{"formula": "Na2LiSc6Nb3N12", "sg": "Fmm2", "xc": "PBEsol", "shear modulus (Hill average) [GPa]": 108.3, "Young's modulus (Hill average) [GPa]": 264.9, "highest zone-centre vibration of the computed cell [cm⁻¹]": 752.9, "energy of mixing from LiSc2NbN4 and NaSc2NbN4 in the Fmm2 structure [meV/atom]": 0.195, "Poisson's ratio (Hill average)": 0.223, "longitudinal speed of sound in a polycrystal [km/s]": 7.947}
{"formula": "KNa2Au3As2", "sg": "R-3m", "xc": "r2SCAN", "shear modulus (Hill average) [GPa]": 14.49, "Young's modulus (Hill average) [GPa]": 38.11, "elastic constant C11 [GPa]": 51.63, "elastic constant C12 [GPa]": 25.10, "elastic constant C13 [GPa]": 23.51, "elastic constant C33 [GPa]": 61.85}
{"formula": "YbNbO4", "sg": "I41/amd", "xc": "HSE06", "shear modulus (Hill average) [GPa]": 34.67, "Young's modulus (Hill average) [GPa]": 96.42, "elastic constant C11 [GPa]": 253.7, "elastic constant C12 [GPa]": 87.50, "elastic constant C13 [GPa]": 91.38, "elastic constant C33 [GPa]": 274.4}
{"formula": "La3Cu4Al3In", "sg": "R3m", "xc": "PET-OMat-S (machine-learned potential)", "shear modulus (Hill average) [GPa]": 27.91, "Young's modulus (Hill average) [GPa]": 74.02, "highest zone-centre vibration of the computed cell [cm⁻¹]": 327.5, "energy of mixing from La3Cu4Al4 and La3Cu4In4 in the I-43m structure [meV/atom]": 2.076, "Poisson's ratio (Hill average)": 0.326, "longitudinal speed of sound in a polycrystal [km/s]": 4.199}
{"formula": "Ca6S5", "sg": "C2/m", "xc": "PET-MAD-S 1.6+D3(BJ) (machine-learned potential)", "shear modulus (Hill average) [GPa]": 37.09, "Young's modulus (Hill average) [GPa]": 90.36, "Poisson's ratio (Hill average)": 0.218, "longitudinal speed of sound in a polycrystal [km/s]": 6.449, "transverse speed of sound in a polycrystal [km/s]": 3.872, "elastic Debye temperature [K]": 439.3}
{"formula": "CaIrAl3Ga3", "sg": "P4mm", "xc": "SevenNet-0 (machine-learned potential)", "shear modulus (Hill average) [GPa]": 16.31, "Young's modulus (Hill average) [GPa]": 45.77, "highest zone-centre vibration of the computed cell [cm⁻¹]": 325.9, "energy of mixing from CaIrGa6 and CaIrAl6 in the P4/mmm structure [meV/atom]": -31.85, "Poisson's ratio (Hill average)": 0.403, "longitudinal speed of sound in a polycrystal [km/s]": 4.217}
{"formula": "SrZn2F6", "sg": "P-31m", "xc": "BEEF-vdW", "shear modulus (Hill average) [GPa]": 25.32, "Young's modulus (Hill average) [GPa]": 67.22, "elastic constant C11 [GPa]": 105.1, "elastic constant C12 [GPa]": 54.50, "elastic constant C13 [GPa]": 49.30, "elastic constant C33 [GPa]": 77.54}
{"formula": "cubic BaSnO3", "sg": "Pm-3m", "experiment": "shear modulus = 99.9 GPa (cubic, ceramic), Young's modulus = 244 GPa (cubic, ceramic, 298 K, about 95% dense), Poisson's ratio = 0.221 (polycrystal, 95% dense, ultrasonic pulse-echo), longitudinal speed of sound = 6373 m/s (ceramic, 95% dense, ultrasonic pulse-echo), transverse speed of sound = 3814 m/s, or 3.814 km/s (cubic, ceramic, about 95% dense, ultrasonic pulse-echo), Debye temperature = 497 K (cubic, single crystal, calorimetric, undoped, flux-grown, specific heat)", "xc": "PBEsol", "shear modulus (Hill average) [GPa]": 96.70, "Young's modulus (Hill average) [GPa]": 239.2, "Poisson's ratio (Hill average)": 0.237, "longitudinal speed of sound in a polycrystal [km/s]": 6.235, "transverse speed of sound in a polycrystal [km/s]": 3.663, "elastic Debye temperature [K]": 501.4}
{"formula": "Ti12HfIn3", "sg": "Imm2", "xc": "PET-OMat-S (machine-learned potential)", "shear modulus (Hill average) [GPa]": 44.25, "Young's modulus (Hill average) [GPa]": 115.8, "highest zone-centre vibration of the computed cell [cm⁻¹]": 253.0, "energy of mixing from Ti3In and Ti3Hf in the P63/mmc structure [meV/atom]": 11.65, "Poisson's ratio (Hill average)": 0.309, "longitudinal speed of sound in a polycrystal [km/s]": 5.081}
{"formula": "CsRbH2Br4", "sg": "I422", "xc": "PBEsol", "shear modulus (Hill average) [GPa]": 5.23, "Young's modulus (Hill average) [GPa]": 13.63, "elastic constant C11 [GPa]": 18.64, "elastic constant C12 [GPa]": 11.12, "elastic constant C13 [GPa]": 7.59, "elastic constant C33 [GPa]": 15.39}
{"formula": "La2Y6Ge3Se5", "sg": "R-3m", "xc": "PET-OMat-S (machine-learned potential)", "shear modulus (Hill average) [GPa]": 38.51, "Young's modulus (Hill average) [GPa]": 96.48, "elastic constant C11 [GPa]": 114.7, "elastic constant C12 [GPa]": 34.79, "elastic constant C13 [GPa]": 47.03, "elastic constant C33 [GPa]": 97.83}
{"formula": "ZnCd3Si4As8", "sg": "C2", "xc": "PET-OMat-S (machine-learned potential)", "shear modulus (Hill average) [GPa]": 32.51, "Young's modulus (Hill average) [GPa]": 82.54, "highest zone-centre vibration of the computed cell [cm⁻¹]": 379.2, "energy of mixing from ZnSiAs2 and CdSiAs2 in the I-42d structure [meV/atom]": 8.265, "Poisson's ratio (Hill average)": 0.270, "longitudinal speed of sound in a polycrystal [km/s]": 4.642}